PBE run on indium gallium aluminum oxide InGa2AlO6 in R3, #146, substitutional Zn impurity at the In site, sublattice concentration 1/4 finished: lattice parameter a = 5.102 Å, c-axis length = 13.74 Å, avg. dopant–NN distance (6 neighbors) = 2.159 Å, change in cell volume per atom = -1.031 %
PBE+D3(BJ) run on WMo3Se6Te2 in P3m1, #156 finished: lattice parameter a = 3.331 Å, c-axis length = 26.00 Å
r2SCAN run on MoRe3S4Te4 in R3m, #160, substitutional P impurity at the S site (next to 3 Re), sublattice concentration 1/8 finished: lattice parameter a = 7.130 Å, c-axis length = 17.91 Å, avg. dopant–NN distance (3 neighbors) = 2.372 Å, change in cell volume per atom = 0.061 %
r2SCAN run on Ge2Si3 in C2/m, #12, substitutional In impurity at the Ge site (next to 1 Ge and 3 Si), sublattice concentration 1/12 finished: lattice parameter a = 13.06 Å, b = 3.921 Å, c-axis length = 9.599 Å, avg. dopant–NN distance (4 neighbors) = 2.549 Å, change in cell volume per atom = 1.530 %
PBEsol run on AuCuSn2 intermetallic in Imm2, #44 finished: lattice parameter a = 4.270 Å, b = 10.53 Å, c-axis length = 7.287 Å, density = 10.10 g/cm^3, mean distance to the closest neighbouring atom = 2.642 Å, minimum distance between any two atoms = 2.472 Å
PBEsol run on NbMo2 intermetallic in Fmmm, #69 finished: lattice parameter a = 3.172 Å, b = 4.518 Å, c-axis length = 13.37 Å, density = 9.870 g/cm^3, mean distance to the closest neighbouring atom = 2.702 Å, minimum distance between any two atoms = 2.674 Å
r2SCAN+D3(BJ) run on SiS2-type BeCl2, substitutional Se impurity at the Cl site, Se doping level: 5% finished: lattice parameter a = 5.120 Å, b = 9.799 Å, c-axis length = 5.211 Å, avg. dopant–NN distance (2 neighbors) = 2.207 Å, change in cell volume per atom = 0.888 %
r2SCAN run on sodium molybdenum oxide Na2MoO4 in Fd-3m, #227, substitutional Nb impurity at the Mo site, sublattice concentration 1/8 finished: lattice parameter a = 9.086 Å, avg. dopant–NN distance (4 neighbors) = 1.856 Å, change in cell volume per atom = 0.630 %
PBE+D3(BJ) run on TlGaSeTe in R3m, #160 finished: lattice parameter a = 4.091 Å, c-axis length = 24.57 Å, density = 6.726 g/cm^3, mean distance to the closest neighbouring atom = 2.664 Å, mean interlayer d-spacing = 8.188 Å
PBE run on zinc-blende HfC in F-43m finished: lattice parameter a = 5.041 Å, density = 9.880 g/cm^3, mean distance to the closest neighbouring atom = 2.183 Å, minimum distance between any two atoms = 2.183 Å [observed: HfC (fcc, Fm-3m): density = 12.67 g/cm³]
r2SCAN run on hexagonal Laves phase ScOs2, substitutional Mg impurity at the Sc site, sublattice concentration 1/12 finished: lattice parameter a = 5.173 Å, c-axis length = 8.547 Å, avg. dopant–NN distance (16 neighbors) = 3.062 Å, change in cell volume per atom = -0.238 %
PBEsol run on Mo2GaC MAX phase finished: lattice parameter a = 3.030 Å, c-axis length = 13.08 Å [observed: a = 3.01, c = 13.18 Å (powder)]